Computed values

We ran PBE+D3(BJ) on trigonal HfS6TaV in P3m1 and found that its cell volume per atom is 18.8 Å^3/atom.
When cubic H6Na2Pt in Fm-3m is calculated with MACE-MPA-0 (machine-learned potential), the cell volume per atom is 11.1 Å^3/atom.
When tetragonal ordered AlP0.25As0.75 in I-42m is calculated with PBE, the cell volume per atom is 22.8 Å^3/atom.
We ran PBE on monoclinic ordered Hf0.5Zr0.5O2 in Pc and found that its cell volume per atom is 11.4 Å^3/atom.
When KTe2O6 in Fd-3m is calculated with PBE, the cell volume per atom is 16.1 Å^3/atom. Measurements on KTe2O6 (C2/m) find a volume of 14.34 Å³/atom (diffraction).
When orthorhombic NbO8Ta2Ti in Cmmm is calculated with PBEsol, the cell volume per atom is 11.4 Å^3/atom.
When tetragonal MnPtSb in P42/mmc is calculated with PET-OMat-S (machine-learned potential), the cell volume per atom is 20.6 Å^3/atom. When MnPtSb (F-43m) is measured, the volume is 19.81 Å³/atom (diffraction).
We ran PBEsol on hexagonal Al2C2Cd3Pb3 in P-6m2 (at 3 GPa) and found that its cell volume per atom is 21.5 Å^3/atom.
When Janus SSeSn in P3m1 (+1% biaxial strain in the (0001) plane) is calculated with r2SCAN+D3(BJ), the cell volume per atom is 24.8 Å^3/atom.
When diamond (C) is calculated with PBE, the cell volume per atom is 5.7 Å^3/atom. In the lab, it shows a volume of 5.67 Å³/atom (313 K, diffraction).
We ran RPBE on orthorhombic VW2 in Fmmm (-1.6% biaxial strain in the (001) plane) and found that its cell volume per atom is 15.3 Å^3/atom.
When monoclinic ordered In0.5Ga0.5As0.5P0.5 in Cm (-1% biaxial strain in the (010) plane) is calculated with PBEsol, the cell volume per atom is 23.7 Å^3/atom.
We ran PET-MAD-S 1.6 (machine-learned potential) on orthorhombic BrCl2PY2 in Pmmm and found that its cell volume per atom is 28.0 Å^3/atom.
We ran r2SCAN on hexagonal SZr in P63/mmc and found that its cell volume per atom is 17.7 Å^3/atom. Experimentally, SZr (P4/nmm) has a volume of 19.88 Å³/atom (diffraction).
We ran PBE on tetragonal ordered Ti0.5Zr0.5N in P4/mmm (at 2 GPa) and found that its cell volume per atom is 10.9 Å^3/atom.
When tetragonal CoPd3Si4 in P4mm is calculated with PBE, the cell volume per atom is 13.7 Å^3/atom.